Calculated properties

Formula; Space group; Case; measured; Method; Remark; Result
Mg3Zn2Se2Te3; Imm2; -; -; r²SCANh; -; calculated lowest direct band-gap energy E_dir 2.767 eV
Br₂Cl₂I₂Rb₂Te; #12; uniaxial [010] strain of -4.5%; -; MN12-SX; -; "calculated lowest direct band-gap energy E_dir 2.642 eV; directional harmonic mean hole mass ⟨1/mh*⟩⁻¹ 1.480 m_e"
Ba₃Ga₂O₆; #139; at 5 GPa; -; DFT-HSE06; -; calculated lowest direct band-gap energy E_dir 3.094 eV
scandium tribromide (ScBr₃); #176; -; ScBr3 (R-3): optical gap = 3.5 eV (p to d band edge, approximate, optical absorption); DFT-r2SCAN; -; calculated lowest direct band-gap energy E_dir 2.899 eV
Ge₂SeSn₂Te₃; #6; uniaxial [010] strain of +1.6%; -; DFT (LDA); -; calculated lowest direct band-gap energy E_dir 0.404 eV
Bi₂CuNaO₂Se₂; #115; -; -; WC; -; calculated lowest direct band-gap energy E_dir 0.515 eV
C3H6S; P21/c; -; -; HSE06+D3(BJ); -; calculated lowest direct band-gap energy E_dir 3.036 eV
tantalum(V) oxide (Ta₂O₅); #12; uniaxial [001] strain of +0.8%; unstrained Ta2O5 (Amm2): band gap = 4.0 eV (powder, diffuse reflectance); evGW@r²SCAN; -; calculated lowest direct band-gap energy E_dir 6.215 eV
C4H9N5; C2/c; -; -; HSE06+D3; -; calculated lowest direct band-gap energy E_dir 6.993 eV
HfMo₂S₈; #164; -; -; sX-LDA; -; "calculated lowest direct band-gap energy E_dir 0.939 eV; directional harmonic mean hole mass ⟨1/mh*⟩⁻¹ 0.779 m_e"
C₂₀H₂₈Br₂O₄; #14; -; -; HSE06+D3(BJ); doubtful: the cell isn't fully relaxed; calculated lowest direct band-gap energy E_dir 5.022 eV
OsIn3; P42/mnm; -; -; r²SCANh; -; calculated lowest direct band-gap energy E_dir 1.361 eV
TiSnPtSe6; Cm; -; -; DFT-HSE06; -; calculated lowest direct band-gap energy E_dir 1.310 eV
CuF₂LiPb₂S₂; #115; biaxially strained by -1.2% in the (001) plane; -; DFT-HSE06; -; "calculated lowest direct band-gap energy E_dir 2.200 eV; directional harmonic mean hole mass ⟨1/mh*⟩⁻¹ 0.919 m_e; E_strained − E_unstrained 1.836 meV atom⁻¹; half-trace of the in-plane stress tensor (compression negative) -1.274 GPa"
Br₂GeI₂Rb₂; #139; biaxially strained by -1% in the (001) plane; -; DFT-HSE06; -; "calculated lowest direct band-gap energy E_dir 1.669 eV; directional harmonic mean hole mass ⟨1/mh*⟩⁻¹ 0.174 m_e; E_strained − E_unstrained 1.096 meV atom⁻¹; half-trace of the in-plane stress tensor (compression negative) -0.439 GPa"
AlAs₃GaIn; #156; -; -; PBE0; -; calculated lowest direct band-gap energy E_dir 1.471 eV
AuCd₂GaS₄; #121; -; -; DFT-r2SCAN; -; calculated lowest direct band-gap energy E_dir 0.770 eV
S₃Sc₃Se₃Y; #146; -; -; DFT-r2SCAN; -; calculated lowest direct band-gap energy E_dir 1.992 eV
scheelite-type yttrium vanadate; -; uniaxial [001] strain of -4.5%; unstrained YVO4 (I41/amd): optical gap = 4.0 eV (absorption edge, approximate); rSCAN; -; calculated lowest direct band-gap energy E_dir 3.099 eV
Se₂SnZn; #156; -; -; r²SCAN+D3(BJ); -; calculated lowest direct band-gap energy E_dir 0.794 eV
CdPbS₃Sn; #156; -; -; DFT-PBEsol; -; calculated lowest direct band-gap energy E_dir 0.353 eV
BeMnTe₂; #122; -; -; TASK; -; calculated lowest direct band-gap energy E_dir 3.095 eV
AsB₂In₂N₃; #44; -; -; HSEsol; -; calculated lowest direct band-gap energy E_dir 0.678 eV
NaAg2GaCl6; R3; on the lattice of NaAg2InCl6; -; DFT (LDA); -; calculated lowest direct band-gap energy E_dir 1.651 eV
3R-tungsten disulphide; #160; uniaxial [11̄00] strain of +1.5%, laterally clamped; unstrained WS2 (3R, R3m): smallest direct gap = 2.06 eV (77 K, A exciton transition energy, exciton binding not added); GFN1-xTB (tight binding); doubtful: it relaxed to a cell whose proportions differ from the given one's by over 8%; calculated lowest direct band-gap energy E_dir 2.037 eV
Al₄Ga₄SSe₇; #156; at 1.5 GPa; -; HSE06+D3; -; calculated lowest direct band-gap energy E_dir 2.060 eV
C₈H₅IN₂O₆; #2; -; -; r²SCAN+D3(BJ); -; calculated lowest direct band-gap energy E_dir 2.446 eV
gallium(III) antimonide-I; -; biaxially strained by -1.6% in the (001) plane; unstrained GaSb (sphalerite, F-43m): band gap = 0.72 eV; DFT-HSE06; -; calculated lowest direct band-gap energy E_dir 0.704 eV
WSnS2Se2; R3m; at 3 GPa; -; HSE06+D3(BJ); doubtful; calculated lowest direct band-gap energy E_dir 1.677 eV
SnGe11Si2; R3m; at 6 GPa; -; evGW0@r²SCAN; doubtful; calculated lowest direct band-gap energy E_dir 0.811 eV
SrCu3InSe4; Ama2; on the lattice of SrCu3InS4; -; PBE0; -; calculated lowest direct band-gap energy E_dir 2.723 eV
S₇Se₃SnZr₄; #156; -; -; GW (G₀W₀@PBEsol); -; calculated lowest direct band-gap energy E_dir 1.943 eV